Compound & Space group & Case & Functional & Mean atomic volume [Å3/atom] & lab value \\
\hline
Tl4Te3S8 & R-3m, no. 166 & - & PBE & 26.8 & - \\
Al3CoMn2 & P4/mmm, no. 123 & - & r2SCAN & 13.0 & - \\
SnHf2O6 & Pnnm, no. 58 & - & r2SCAN & 12.4 & - \\
10H-SiC & P3m1, no. 156 & - & PBE & 10.5 & volume = 10.34 Å³/atom (diffraction) \\
Rb2Bi2ZrSe6 & P-31m & - & r2SCAN+rVV10 & 32.1 & - \\
NiCaO3 & C2/c, no. 15 & spin-restricted & r2SCAN+U & 10.9 & - \\
Cu3Cs4O4 & I4/mmm, no. 139 & - & r2SCAN+rVV10 & 24.1 & - \\
CoMgGe & P4/nmm, no. 129 & - & r2SCAN+rVV10 & 15.0 & - \\
AlSb2O6 & P4_2/mnm, no. 136 & - & r2SCAN & 11.3 & - \\
YbPbF4 & I4_1/amd, no. 141 & - & HSE06 & 16.1 & - \\
TaMgLi3O5 & P-1, no. 2 & - & r2SCAN & 9.3 & - \\
Cr3Fe2O8 & P6_3mc, no. 186 & - & r2SCAN+U & 10.4 & - \\
NaPF6 & R3, no. 146 & - & r2SCAN & 12.4 & NaPF6 (Fm-3m): volume = 13.79 Å³/atom (diffraction) \\
Co4Fe9Si3 & Fm-3m, no. 225 & - & r2SCAN & 11.1 & - \\
Ta3Be2SiC & Fd-3m & no spin & r2SCAN & 12.7 & - \\
CsPF6 & P6_3/mmc, no. 194 & - & r2SCAN & 16.9 & - \\